vdW-DF-cx gives Fe2B2O5 in P-1 a Fe spin moment of 3.35 μ_B.

r²SCAN+rVV10 gives L12 CrPt3 in Pm-3m a cell volume per atom of 14.6 A^3/atom. In experiments on it, the volume is 14.52 Å³/atom (diffraction).

vdW-DF3-opt2 predicts that potassium tetracyanocadmate (K2Cd(CN)4) in Fd-3m has a G (polycrystalline average) of 2.36 GPa, an isotropic modulus of elasticity E of 6.78 GPa, an isotropic Poisson's ratio of 0.437, a c11 of 22.3 GPa, a c12 of 15.5 GPa and a c13 of 15.5 GPa.

vdW-DF2 gives 9R-BaRuO3 in R-3m (remark: in its own antiferromagnetic order) a total magnetic moment per atom of 0.00 μB per atom. In experiments on BaRuO3 (3C cubic perovskite, Pm-3m), the saturation moment per atom is 0.16 μB.

PBEsol-1/2 predicts that ferberite (FeWO4) in P2/c (on the r2SCAN+U structure) has a calculated band gap of 0.16 eV.

optB86b-vdW predicts that EuIr2Si2 in I4/mmm has a total magnetic moment per atom of 1.35 μB per atom.

r²SCAN0 gives vanadyl molybdate (VMoO5) in P4/n a V spin moment of 0.70 μ_B. In the lab, it shows an ordered moment of 0.41 μB (for V, 2 K, neutron powder diffraction).

r²SCANh predicts that AgBiP2Se6 in R-3 (r2SCAN+rVV10 optimized structure) has a calculated band gap of 2.14 eV. When it is measured, the band gap is 1.44 eV (single crystal, optical transmission).

vdW-DF3-opt2 gives yttrium lithium fluoride (LiYF4) in I41/a a compression modulus of 85 GPa. As measured, it has a bulk modulus of 81 GPa.

G₀W₀@r²SCAN gives CsInTe2 in C2/c (r2SCAN+rVV10 optimized structure) a calculated band gap of 2.81 eV. Experimentally, CsInTe2 (I4/mcm) has a band gap of 2.16 eV.

revPBE+D3 gives Ca2Ta2O7 in C2 a high-frequency relative permittivity of 4.62.

revPBE predicts that Hf5Sn3 in P63/mcm has a ΔHf of -0.35 eV/atom.

GGA-PBEsol gives gadolinium cuprate (Gd2CuO4) in I4/mmm an a-axis length of 3.853 Å and a length of lattice vector c of 11.788 Å. Experimentally, Gd2CuO4 (I4/mmm) has a = 3.89, c = 11.85 Å (tetragonal).

r²SCAN gives C15 Al2Ca in Fd-3m an a-axis length of 7.983 Å. When it is measured, a = 8.02 Å (C15 Laves).

DD-r²SCANH with spin-orbit coupling predicts that cubic CsPbCl3 in Pm-3m (on the r2SCAN+rVV10 structure) has a calculated band gap of 2.34 eV.

r²SCANh gives half-Heusler TiCoSb in F-43m a Ti spin moment of 0.00 μ_B and a Co spin moment of 0.00 μ_B.

PBE+D3 predicts that CdP4 in P21/c has a ΔHf of -0.08 eV/atom.

r²SCAN+D3 predicts that ferric oxychloride (FeOCl) in Pmmn has a compression modulus of 41 GPa. In experiments on FeOCl (Pmmn), the bulk modulus is 45 GPa (FeOCl type, 6 K, XRD equation of state).

B3LYP predicts that α-Al2O3 in R-3c has a calculated min. direct gap of 8.41 eV. In the lab, Al2O3 (R-3c) shows a band gap of 8.7 eV (α, single crystal).

RPBE predicts that zircon-type erbium orthophosphate (remark: without LO-TO splitting) has a highest-frequency Γ mode without LO–TO splitting of 996 cm-1. Measurements on it find a highest zone-centre phonon of 1060 cm⁻¹ (single crystal, 295 K, polarised Raman scattering).

vdW-DF-cx gives Ba3Bi2O9Te in P-3c1 a ΔHf of -2.06 eV/atom.

HSEsol predicts that BaI4O12Pd in P1 has a ΔHf of -0.69 eV/atom.

HSEsol predicts that EuGeK2Se5 in P21/c has a Eu spin moment of 6.91 μ_B.

r²SCANh gives NiAs-type PtSn in P63/mmc a cell volume per atom of 20.1 A^3/atom. When it is measured, the volume is 19.91 Å³/atom (diffraction).

RPBE gives lithium iodate (LiIO3) in P63 an a-axis length of 5.723 Å and a length of lattice vector c of 5.656 Å. When it is measured, a = 5.48, c = 5.17 Å (E2_3).

PBE0 predicts that β-iron disilicide has a characteristic Debye temperature Θ of 785 K. Measurements on it find a Debye temperature of 640 K (β).

r²SCAN0 predicts that Eu3S4 in I-43d (remark: in its own antiferromagnetic order) has a total magnetic moment per atom of 0.00 μB per atom.

revTPSS predicts that alpha-beryllium hydride in Ibam has a cell volume per atom of 7.8 A^3/atom. When it is measured, the volume is 8.09 Å³/atom (diffraction).

HSE predicts that ZrPt in Cmcm has a ΔHf of -1.27 eV/atom. In experiments on it, the formation enthalpy is -190 kJ/mol.

r²SCAN+D4 predicts that O6Os2Rb in Fd-3m has a speed of sound for longitudinal waves of 5.88 km s⁻¹, a transverse sound speed cT of 3.43 km s⁻¹ and a characteristic Debye temperature Θ of 466 K. Measurements on it find a Debye temperature of 186 K (β-pyrochlore).

GGA-PBEsol gives cubic rubidium tetrahydroborate in F-43m a G (polycrystalline average) of 8.36 GPa, an isotropic modulus of elasticity E of 21.0 GPa, an isotropic Poisson's ratio of 0.254, a c11 of 34.1 GPa, a c12 of 4.3 GPa and a c13 of 4.3 GPa.

HSE predicts that half-Heusler HfCoSb in F-43m has an a-axis length of 6.008 Å. Measurements on it find a = 6.04 Å.